We ran revPBE on CdS [P6_3/mmc] and found that its calculated band gap is 0.86 eV. Experimentally, CdS (hexagonal (greenockite)) has a band gap of 2.42 eV (direct).

We ran r2SCAN0 on PbCsCl3 [Pnma] and found that its calculated band gap is 5.20 eV.

We ran DFT-PBEsol on BaHCl [P4/nmm] and found that its calculated band gap is 3.06 eV.

We ran r2SCAN+rVV10 on a sheet of 1T-HfSe2 [P-3m1] (1 layer) and found that its calculated band gap is 0.96 eV. In the lab, bulk HfSe2 (P-3m1) shows a band gap of 1.0 eV (295 K, scanning tunnelling spectroscopy).

We ran DFT-PBEsol on alpha-NaS (10-10) [P-62m] (film 11.0 angstroms in thickness) and found that its calculated band gap is 0.16 eV.

We ran DFT-PBE on Al3P2As (010) [Imm2] (film 17.8 angstroms in thickness) and found that its calculated band gap is 1.00 eV.

We ran PBE+D3 on Hg3CdMgS5 [Imm2] and found that its calculated band gap is 0.41 eV.

When Cu6Ni (100) [C2/m] (film 12.4 angstroms in thickness) is calculated with DFT (LDA), the calculated band gap is 0.00 eV.

We ran DFT (LDA) on an isolated sheet of GaSbSe2Te [R3m] (3-layer) and found that its calculated band gap is 0.00 eV.

When AlGaO3 (11-20) [R3c] (film 7.4 angstroms in thickness) is calculated with PBE+D3, the calculated band gap is 2.11 eV. In experiments on AlGaO3 (alloy, R-3c), the band gap is 6.45 eV (film, XPS energy-loss onset).

We ran DFT-PBEsol on ordered KCl0.5Br0.5 [R-3m] and found that its calculated band gap is 4.50 eV.

When Al3PAs2 [P3m1] is calculated with DFT-PBE, the calculated band gap is 1.42 eV.